compound	symmetry	case	method	remark	result	expt.
BaSnO3	R-3	-	r2SCAN meta-GGA	-	static dielectric constant ε0 12.5	BaSnO3 (perovskite, Pm-3m): static permittivity = 17
tetragonal Zn₄OTe₂S	P4̄2m, #111	-	r2SCAN meta-GGA	-	mass per unit volume 5.504 g cm⁻³; mean nearest-neighbour (NN) spacing 2.248 Å; unit-cell edge length a 5.592 Å; lattice constant c 5.449 Å; mean separation ⟨d⟩ between sulfur and its 4 closest neighbors 2.409 Å; mean separation ⟨d⟩ between tellurium and its 4 closest neighbors 2.594 Å	-
rhombohedral AlPtSr₂	R3m, #160	+2% uniaxial strain along [11-20], other dimensions held	DFT (PBEsol)	without LO-TO splitting	highest phonon wavenumber at q = 0 (without LO–TO splitting) 292 1/cm	-
monoclinic RaBa₅As₃I₃	Cm, #8	-	DFT (PBEsol)	-	bulk elastic modulus 26 GPa	-
TiPt4Al	Cmmm	-	HSE06 hybrid DFT	without LO-TO splitting	highest phonon wavenumber at q = 0 (without LO–TO splitting) 367 1/cm	-
orthorhombic Cd₂PbSe₃	Imm2, #44	-	r2SCAN meta-GGA	without LO-TO splitting	highest phonon wavenumber at q = 0 (without LO–TO splitting) 178 1/cm	-
hexagonal Ga₃NiPt₂Y₃	P6̄2m, #189	-	PET-OMat-S (machine-learned potential)	-	single-crystal elastic constant C44 53.91 GPa; VRH Poisson's ratio 0.354; polycrystalline P-wave velocity 3.989 km s⁻¹; polycrystalline transverse sound velocity 1.894 km s⁻¹; ΘD (elastic) 236.6 K	-
trigonal CdRbSbF₆	P312, #149	-	HSE06 hybrid DFT	-	calculated band gap Eg 4.98 eV	-
orthorhombic NH₄At	Imm2, #44	-	DFT (PBEsol)	-	calculated min. direct gap 2.963 eV	-
PbSnS2	R-3m	+0.5% biaxial strain in the (0001) plane	r2SCAN meta-GGA	-	E_strain 0.325 meV per atom; avg. in-plane stress (+ = tension) 0.454 GPa	-
rhombohedral Sc₂MgC	R3̄m, #166	-	HSE12s	-	density of states within about 0.2 eV of the Fermi energy 0.533 states/eV per atom; mean Fermi velocity ⟨vF⟩ 2.947 10⁵ m/s	-
CdI2-type hafnium(IV) selenide	-	-	vdW-DF3-opt1	-	mean atomic volume 24.5 Å3/atom	-
rhombohedral TaTlF₆	R3̄, #148	-	HSE06 hybrid DFT	-	ΔEf -3.10 eV atom⁻¹	-
monoclinic ordered ScZr₀.₂₅Ti₀.₇₅In	C2/m, #12	-	PBEsol+DMFT	-	largest screened d-shell local moment in the paramagnetic phase 1.296 μB; max. instantaneous d moment 1.972 μB	-
tetragonal AuLiCl₂	I4̄2d, #122	on the lattice of LiAgCl2	DFT (PBEsol)	-	calculated min. direct gap 1.072 eV	-
hexagonal RuMoGe	P6̄m2, #187	-	PET-MAD-S 1.6 (machine-learned potential)	without LO-TO splitting	highest phonon wavenumber at q = 0 (without LO–TO splitting) 252 1/cm	-
tetragonal AlGa₃In₂As₆	P4̄m2, #115	-	DFT (PBEsol)	without LO-TO splitting	highest phonon wavenumber at q = 0 (without LO–TO splitting) 363 1/cm	-
monoclinic Al₂InNSb₂	Cm, #8	-	rev-vdW-DF2	-	density of states within about 0.2 eV of the Fermi energy 0.281 states/eV per atom	-
orthorhombic Sn₂AgTe₃	Immm, #71	-	DFT (PBEsol)	-	ΔEf -0.20 eV atom⁻¹	-
rhombohedral BiInRb₂I₆	R3̄, #148	-	DFT (PBEsol)	doubtful	static dielectric constant ε0 19.0	-
W2IrCo	Pmmm	-	DFT-LDA	-	ΔEf -0.15 eV atom⁻¹	-
hexagonal zirconium dialuminide (ZrAl₂)	P6/mmm, #191	-	vdW-DF3-opt2	-	mean atomic volume 17.9 Å3/atom	-
rhombohedral SnPb₄Se₂Te₃	R3m, #160	-	r2SCAN meta-GGA	-	ΔEf -0.52 eV atom⁻¹	-
BaSi	Pnma	-	r2SCAN meta-GGA	-	density of states within about 0.4 eV of the Fermi energy 0.354 states/eV per atom	-
cubic RhYTe	F4̄3m, #216	-	r2SCAN meta-GGA	-	mean atomic volume 22.9 Å3/atom	-
tetragonal ordered Cd₀.₂Hg₀.₄Zn₀.₄Se	I4̄m2, #119	+2% biaxial strain in the (001) plane, other dimensions held	DFT (PBEsol)	-	lowest optical phonon frequency at Γ (imaginary shown as negative) 24.67 1/cm	-
orthorhombic Ga₂SeTe₂	Imm2, #44	at 4 GPa	r2SCAN meta-GGA	-	calculated band gap Eg 1.19 eV	Ga2SeTe2 (defect zincblende with ordered vacancy planes, F-43m) at ambient pressure: band gap = 1.22 eV (optical transmission and reflectance)
SrVF6	R-3m	-	SevenNet-l3i5+D3(BJ) (machine-learned potential)	-	lowest optical phonon frequency at Γ (imaginary shown as negative) -30.77 1/cm	-
MnAgZnIn	P4mm	-2.25% uniaxial strain along [110], other dimensions held	PET-OMat-S (machine-learned potential)	doubtful: it relaxed to a cell whose proportions differ from the given one's by over 8%	E_strain 3.207 meV per atom; uniaxial tensile stress (negative in compression) -2.758 GPa	-
monoclinic ordered Pb₂HgSeTe₀.₅S₁.₅	C2, #5	-	DFT (PBEsol)	doubtful: the gap is so narrow that the bands may be inverted	hole conductivity effective mass (directional harmonic mean) 0.599 m₀	-
orthorhombic CdCu₂SiS₂Se₂	Fmm2, #42	at 0.5 GPa	PBEsol+D3	-	mean atomic volume 20.0 Å3/atom	-
WC-type NbN	P-6m2	-	r2SCAN+D3(BJ)	-	mean atomic volume 10.7 Å3/atom	volume = 10.44 Å³/atom (diffraction)